First-principles data

CsKRuI6 in F-43m, 1 + 1 superlattice
functional: HSE12s
magnetization M: 0.22 μB/atom

UCuSn intermetallic in P6_3/mmc
functional: DFT (PBEsol)
magnetization M: 0.83 μB/atom

VZn2Se2S2 in P-4, (2+2) SL
functional: SCAN
magnetization M: 0.14 μB/atom

NdCd intermetallic in Pm-3m
functional: LDA+U
remark: doubtful: the run may have ended in a false, metastable or unconverged electronic or spin state
magnetization M: 2.09 μB/atom

IrRhCo8 intermetallic in P2/m, (1+1) SL
functional: DFT (PBEsol)
magnetization M: 1.35 μB/atom

Mo2CoNi intermetallic in I4/mmm
functional: r2SCAN meta-GGA
magnetization M: 0.26 μB/atom

Na2TiCrSe4 in P2/m
functional: LAK
magnetization M: 0.50 μB/atom

HfFe4Zn intermetallic in F-43m
functional: r2SCAN meta-GGA
magnetization M: 1.20 μB/atom

GdTaO4 (gadolinium tantalum oxide) in P2/c
functional: mBEEF
magnetization M: 1.17 μB/atom
lab value: GdTaO4 (C2/c): saturation moment per atom = 1.147 μB (powder, saturating magnetisation at 2 K and 9 T)

NpO2F2, sheet, two layers, parallel, O over O
functional: rev-vdW-DF2
magnetization M: 0.20 μB/atom

Mn2Ga2Se5, sheet, two layers, parallel, Se over Se
functional: BEEF-vdW
magnetization M: 1.08 μB/atom

FeNiCo6Al4 intermetallic in Pmmm, (1+1) SL
functional: DFT (PBEsol)
magnetization M: 0.59 μB/atom

ordered Mg2Zn1.5Cd1.5Co in R-3m, (2+2) SL
functional: DFT (PBEsol)
magnetization M: 0.11 μB/atom

Ta5VPd2 intermetallic in P-4m2
functional: DFT (PBEsol)
magnetization M: 0.03 μB/atom

DyVO4 (dysprosium vanadium oxide) in I4_1/amd
functional: r2SCAN meta-GGA
magnetization M: 0.83 μB/atom

SmInTeSe in R3m, 1 + 1 superlattice
functional: DFT (PBEsol)
magnetization M: 1.37 μB/atom

GaAlZnCoSc4 in R-3m, (2+2) SL
functional: BEEF-vdW
magnetization M: 0.07 μB/atom

NbMo2Co3 intermetallic in P-6m2
functional: r2SCAN meta-GGA
magnetization M: 0.45 μB/atom

ordered MnPd2Si0.5Ge0.5 in C2/m, (2+2) SL
functional: DFT (PBEsol)
magnetization M: 1.02 μB/atom

CoPt3Al2 intermetallic in Cm
functional: r2SCAN meta-GGA
magnetization M: 0.29 μB/atom

PrFeSi2 (praseodymium iron silicide) in Cmcm
functional: mBEEF
magnetization M: 0.69 μB/atom

Co2Ag intermetallic in I4/mmm
functional: r2SCAN meta-GGA
magnetization M: 1.20 μB/atom

CrSCl, atomically thin sheet, bilayer, 180° twist, Cl on top of Cr
functional: HISS
magnetization M: 1.00 μB/atom

FePtCo2Pd8 intermetallic in Pm
functional: HSE06 hybrid DFT
magnetization M: 0.86 μB/atom